Task: estimate the HSE06@PBE result for WMo3S6Se2 [Cm] (+4.5% biaxial strain in the (100) plane).
Answer: theoretical smallest direct gap 1.471 eV

Task: estimate the DFT (PBE) result for ordered Sn0.5Ge0.25Si0.25 [#156] (at 4.5 GPa).
Answer: lattice constant a 4.220 Å, lattice constant c 6.961 Å, density 5.229 g/cm³ and mean distance to the nearest neighbour 2.585 Å

Task: estimate the PET-OMat-S (machine-learned potential) result for TaTiSi4 [F222].
Answer: formation energy -0.52 eV/atom

Task: estimate the MACE-MPA-0 (machine-learned potential) result for AlGaBN3 [#164] (remark: doubtful: it includes the strain energy of another functional's geometry).
Answer: formation energy -0.16 eV/atom

Q: What does HSE06 hybrid DFT give for NbAlCr2Se6 [#146]?
A: The net magnetic moment is 0.40 μB/atom.

Q: What does r2SCAN meta-GGA give for SnIn2CuO6 [#187] (at 10 GPa)?
A: The lattice constant a is 3.482 Å, the lattice constant c is 11.35 Å, the density is 7.080 g/cm³, the mean distance to the nearest neighbour is 1.982 Å, the shortest distance from Cu to its first shell of neighbours is 1.893 Å and the longest distance from Cu to its first shell of neighbours is 2.010 Å.

Q: What does DFT (PBE) give for RuTiSr2O6 [#127]?
A: The net magnetic moment is 0.18 μB/atom.

Task: estimate the WC result for cubic spinel zinc indate (+2.4% uniaxial strain along [001]).
Answer: energy relative to the unstrained cell 2.803 meV/atom and uniaxial stress, positive in tension 3.036 GPa

Task: estimate the DFT (PBEsol) result for Mn5Fe3 [I4/mmm] (remark: doubtful).
Answer: lattice constant a 4.857 Å, lattice constant c 6.881 Å, density 9.046 g/cm³ and mean distance to the nearest neighbour 2.429 Å

Q: What does DFT (PBEsol) give for trigonal lithium hexafluorozirconate (+1% biaxial strain in the (0001) plane, other dimensions held)?
A: The energy relative to the unstrained cell is 0.812 meV/atom and the mean in-plane stress, positive in tension is 1.192 GPa.

Task: estimate the r2SCAN meta-GGA result for zinc-blende CdTe [F-43m].
Answer: volume 34.9 Å³/atom
Experimentally, it has a volume of 34.01 Å³/atom (diffraction).

Task: estimate the GFN1-xTB (tight binding) result for MnP-type nickel monosilicide (+3% biaxial strain in the (001) plane) (remark: doubtful: it relaxed to a cell whose proportions differ from the given one's by over 8%).
Answer: energy relative to the unstrained cell 8.016 meV/atom and mean in-plane stress, positive in tension 3.299 GPa

Q: What does DFT-LDA give for tin(IV) selenide [#72] (+1.5% uniaxial strain along [100])?
A: The theoretical smallest direct gap is 1.333 eV.
In experiments on unstrained SnSe2 (P-3m1), the smallest direct gap is 1.62 eV (optical measurement).

Task: estimate the DFT (PBE) result for RbKBrI [P4/mmm].
Answer: mean electron effective mass 0.37 m_e

Task: estimate the DFT (PBEsol) result for perovskite rubidium manganese trifluoride (+2% biaxial strain in the (001) plane, other dimensions held).
Answer: largest spin moment on one atom 4.113 μB, energy relative to the unstrained cell 5.252 meV/atom and mean in-plane stress, positive in tension 2.822 GPa

Task: estimate the WC result for α′-FeCo (-3% uniaxial strain along [110]).
Answer: density of states within about 0.2 eV of the Fermi level 0.732 states/eV per atom, mean Fermi velocity 3.427 10⁵ m/s, spin polarisation near the Fermi level -61.34 % and largest spin moment on one atom 2.766 μB
In experiments on unstrained FeCo (Pm-3m), the ordered moment is 2.9 μB (for Fe, ordered alloy, neutron diffraction and magnetometer).

Task: estimate the DFT (PBEsol) result for GeSc2Te4 [I-4m2].
Answer: volume 28.0 Å³/atom

Task: estimate the r2SCAN meta-GGA result for ordered Mg0.375Cd0.125Zn0.5O [#6].
Answer: mean electron effective mass 0.27 m_e

Task: estimate the PET-OMat-S (machine-learned potential) result for C49 TiSi2 [Cmcm] (+1.5% biaxial strain in the (001) plane).
Answer: energy relative to the unstrained cell 4.429 meV/atom and mean in-plane stress, positive in tension 3.199 GPa

Q: What does PBE+D3(BJ) give for ordered W0.5Mo0.5Se2 [#11]?
A: The formation energy is -0.51 eV/atom.

Task: estimate the optB88-vdW result for rock-salt indium(III) nitride (at 10 GPa).
Answer: volume 12.6 Å³/atom
In the lab, InN (P63mc) at ambient pressure shows a volume of 15.39 Å³/atom (diffraction).

Q: What does PBE+D3(BJ) give for NbSeTe [#156] (+2.25% biaxial strain in the (0001) plane, other dimensions held) (remark: doubtful)?
A: The density of states within about 0.4 eV of the Fermi level is 0.761 states/eV per atom.

Q: What does r2SCAN meta-GGA give for LaSrAgTeO6 [#216]?
A: The volume is 14.2 Å³/atom.

Task: estimate the PBE+U result for Nb2Fe2Cu2O9 [#165].
Answer: largest spin moment on one atom 4.220 μB

Task: estimate the DFT (PBEsol) result for HfSi2CGe2 [#156].
Answer: volume 16.1 Å³/atom

Q: What does PBE0@PBE give for B20 ruthenium monosilicide (+1.5% biaxial strain in the (110) plane, other dimensions held) (remark: doubtful: the step to a band edge, which was taken from another method's bands, may not hold here)?
A: The theoretical smallest direct gap is 0.972 eV.
As measured, unstrained RuSi (P213) has a band gap of 0.26 eV (electrical transport).

Q: What does PET-OMat-S (machine-learned potential) give for Fe4Co2PtNi [C2/m]?
A: The bulk modulus is 154 GPa.

Q: What does DFT (PBEsol) give for LiCo2S2O2 [Cm] (+0.8% biaxial strain in the (001) plane)?
A: The longest distance from S to its first shell of neighbours is 2.408 Å and the strain normal to the (001) plane is -0.860 %.

Task: estimate the LAK result for MnGeO4 [#65] (remark: not the ground state).
Answer: theoretical band gap 0.50 eV

Q: What does DFT-LDA give for TiIrSi2 [Pmc21]?
A: The volume is 13.7 Å³/atom.

Task: estimate the DFT (PBEsol) result for MgCd2ZnO4 [P3m1].
Answer: bulk modulus 112 GPa

Task: estimate the SevenNet-l3i5 (machine-learned potential) result for ordered Mg0.5Zn0.5O [#26].
Answer: volume 12.3 Å³/atom